Calculations on PdPt7S8 in P-4 with HSE yield a volume of 17.1 Å³/atom.
Calculations on rutile MoO2 in P42/mnm with r2SCAN+U yield a volume of 11.6 Å³/atom. When it is measured, the volume is 11.02 Å³/atom (diffraction).
With r2SCAN+U+rVV10, we obtain for RbKFe2Si2O8 in P21, monoclinic a volume of 14.9 Å³/atom.
Calculations on Cd3ZnSe4 in P-43m, cubic with r2SCAN+rVV10 yield a volume of 26.8 Å³/atom.
With HSEsol, we obtain for Rb2Sn4TeBr8 in I4/m a volume of 36.2 Å³/atom.
Calculations on SnSbSe3 in R3m with r2SCAN+rVV10 yield a volume of 26.4 Å³/atom.
Calculations on Ta3Au4Cd3 in P4/mmm, tetragonal with GGA-PBEsol yield a volume of 18.0 Å³/atom.
Calculations on Ca3YO4 in R-3m, rhombohedral with r²SCAN yield a volume of 13.8 Å³/atom.
Calculations on KTe2 in C2/c, monoclinic with r2SCAN+rVV10 yield a volume of 38.0 Å³/atom.
Calculations on Cs2Au5In8 in P3m1 with r²SCAN yield a volume of 29.6 Å³/atom.
Calculations on Pb2Se11 in P1 with r2SCAN+rVV10 yield a volume of 28.8 Å³/atom.
Calculations on Y4InAlSi4 in P4/m, tetragonal with revTPSS yield a volume of 20.5 Å³/atom.
Calculations on V5CN4 in P-6m2, hexagonal with r²SCAN yield a volume of 8.6 Å³/atom.
Calculations on Mg2HfN2 in R-3m, rhombohedral with r2SCAN+rVV10 yield a volume of 13.4 Å³/atom.
With r²SCAN, we obtain for Na4C4As in R-3m, rhombohedral a volume of 19.1 Å³/atom.
Calculations on Zn4Be3Si3O13 in P-43n, cubic with r²SCAN yield a volume of 10.8 Å³/atom.